Calculated properties

* Ruddlesden-Popper Sr₂TiO₄ with 1 Sr replaced by La and 1 Ti replaced by Sc per 4 formula units, lowest arrangement found, stress-free, space group P1, the ideal Ruddlesden-Popper cell's axes a ≤ b: GGA-PBEsol (remark: not checked against measurements) unit-cell dimension a 3.909 angstrom, length of lattice vector b 3.915 angstrom, c-axis length 12.515 angstrom, V_f.u. 95.74 Å³, ⟨B–X–B⟩ angle (B = octahedral cation, X = bridging anion) 173.0 degrees, maximum absolute deviation of the lattice angles α, β, γ from 90° 0.2 degrees
* NaCl-type MgO–BeO superlattice with (111) orientation, layers 3 and 1 cation planes thick, unstressed C2/m cell, pseudo-cubic axes ordered a ≤ b ≤ c: GGA-PBEsol (remark: not checked against measurements; the rock-salt cell is probably only metastable) unit-cell dimension a 3.935 angstrom, length of lattice vector b 4.306 angstrom, c-axis length 4.306 angstrom, V_f.u. 18.22 Å³, maximum absolute deviation of the lattice angles α, β, γ from 90° 1.7 degrees
* rutile TiO2 with 4 Sc for Ti and 4 Ta for Ti in 8 formula units, lowest arrangement found, stress-free, space group P-421m, the ideal rutile cell's axes a ≤ b: LDA (remark: not checked against measurements) unit-cell dimension a 4.709 angstrom, length of lattice vector b 4.709 angstrom, c-axis length 3.113 angstrom, V_f.u. 34.51 Å³
* lanthanum-doped TiO₂ anatase (2 La in place of titanium and 1 vacant oxygen site in 16 formula units), lowest-energy configuration found, zero stress, space group P1, axes of the ideal anatase cell with a ≤ b: GGA-PBEsol (remark: not checked against measurements; the anatase cell is partly reconstructed; functionals give different space groups) unit-cell dimension a 3.781 angstrom, length of lattice vector b 3.834 angstrom, c-axis length 9.749 angstrom, V_f.u. 35.32 Å³, maximum absolute deviation of the lattice angles α, β, γ from 90° 1.4 degrees
* ZrO₂ (Pca2₁) doped with Ce at 6.25% of the cation sublattice, (111) film, equibiaxial strain -3%, one SQS realization, cell contents Zr₃₀Ce₂O₆₄: GGA-PBEsol (remark: not checked against measurements) a-axis length 5.199 angstrom, unit-cell dimension along the b axis 5.034 angstrom, unit-cell parameter c 5.065 angstrom
* CrB-type ZrAl (Cmcm): RPBE unit cell dimension a 3.3876 angstrom, length of lattice vector b 11.001 angstrom, c-axis length 4.3187 angstrom [measured: a = 3.359, b = 10.887, c = 4.274 Å (polycrystal, X-ray powder films, on the paper's own axes)]
* rutile TiO2 with 1 N for O and 1 F for O in 8 formula units, lowest arrangement found, stress-free, space group Cm, the ideal rutile cell's axes a ≤ b: r2SCAN+rVV10 (remark: not checked against measurements) unit-cell dimension a 4.600 angstrom, length of lattice vector b 4.600 angstrom, c-axis length 2.971 angstrom, V_f.u. 31.43 Å³, maximum absolute deviation of the lattice angles α, β, γ from 90° 0.8 degrees
* wurtzite Al₀.₇₅Sc₀.₂₅N with Mg on 18.8% of the cation sites and compensating vacancies on 6.25% of the N sites, zero pressure, one Al₂₇Sc₁₂Mg₉N₄₅ SQS: r²SCAN (remark: not checked against measurements) a-axis length 3.333 angstrom, unit-cell parameter c 4.850 angstrom